formula & space group & case & theory & remark & result & measured \\
\hline
NbO5Ta & No. 1 & ordered, space group P1, 33% unlike pairs & PBE & doubtful: it includes the strain energy of another functional's geometry & ΔE vs. Pm order 0.673 meV per atom & - \\
L10 PdPt & - & - & r2SCAN & - & V/N 15.1 Å^3/atom & - \\
ordered PdGe0.5Si0.5 & No. 4 & +2.4% equibiaxial strain in (001) & LDA & - & density of states N(E) averaged over approximately E_F ± 0.2 eV 0.334 states/eV per atom & - \\
MoS2Se2W & No. 187 & -1.2% equibiaxial strain in (0001) & GW (G₀W₀@PBE) & - & calculated VBM–CBM gap 1.41 eV & MoS2Se2W (alloy, P63/mmc): optical gap 1.74 eV (nanostructure, UV-Vis absorbance) \\
BaAg2SnSe4 & I222 & -1.5% uniaxial strain along [001] & PBE & - & longest Ag bond length in the first coordination shell 2.566 angstrom; mean ε_trans 0.454 % & - \\
AsGaIn2Sb2 & No. 44 & - & PET-OMat-S (machine-learned potential) & without LO-TO splitting & maximum zone-center phonon frequency (no LO-TO splitting) 206 cm⁻¹ & - \\
NbO8W3 & No. 10 & cell parameters taken from Ti3NbO8 & PBE & - & density of states N(E) averaged over approximately E_F ± 0.4 eV 0.562 states/eV per atom & - \\
Ca4Co6MoO16 & Fmm2 & - & r2SCAN & - & magnetization M 0.00 μB/atom & - \\